Computed values

At the DFT (LDA) level, the (100) face of CaCu₂Al₂ [I4/mmm, #139] (4.1 Å film) shows a theoretical VBM–CBM gap of 0.00 eV.
At the DFT (LDA) level, Sb-site Pb (Pb_Sb) in SbSe₂ [C2/m, #12] (1 in 12) shows a theoretical largest eigenvalue gap in the neighborhood of the Fermi level of 0.519 eV and a theoretical ε(lowest unoccupied) − ε(highest occupied) of 0.000 eV.
At the PET-MAD-S 1.6 (machine-learned potential) level, Hf₅NbN₆ [R32, #155] shows an arithmetic mean of the Voigt and Reuss shear moduli of 180.6 GPa, a Young's modulus E in the Hill approximation of 425.9 GPa, an elastic stiffness c11 of 468.3 GPa, an elastic stiffness c12 of 100.2 GPa, an elastic stiffness c13 of 84.27 GPa and an elastic stiffness c33 of 519.9 GPa.
At the DFT-PBEsol level, Co-site Pd (Pd_Co) (site 1 of 5) in IrCo₉ [P-6m2, #187] (11.1% Pd) shows a near-Fermi-level density of states (DOS, window half-width ≈ 0.4 eV) of 1.061 states/eV per atom, a spin polarisation in the vicinity of the Fermi level of -34.18 %, a cell spin magnetic moment of 13.28 Bohr magnetons and a maximum atom-resolved spin moment of 1.791 Bohr magnetons.
According to BLYP, the (110) face of LuAu₄ [I4/m, #87] (14.1 Å film) has a theoretical VBM–CBM gap of 0.00 eV.
According to DFT-HSE06, the (100) face of CaO₂ [Pna2₁, #33] (10.5 Å film) has a mean NN distance of 1.751 Å, a geometric slab thickness excluding atomic radii of 8.771 Å and a minimum atomic pair distance r_min of 1.452 Å.
According to DFT-PBEsol, KErTe₂ [R-3m, #166] has a mean atomic volume of 34.3 Å3/atom. Measurements on it find a volume of 34.06 Å³/atom (diffraction).
At the DFT-r2SCAN level, the neutral Ga self-interstitial (Gaᵢ) in ordered In₀.₅Ga₀.₅BP₂ [Amm2, #38] (32-atom cell, from the pure elements) shows a formation energy of 3.26 eV.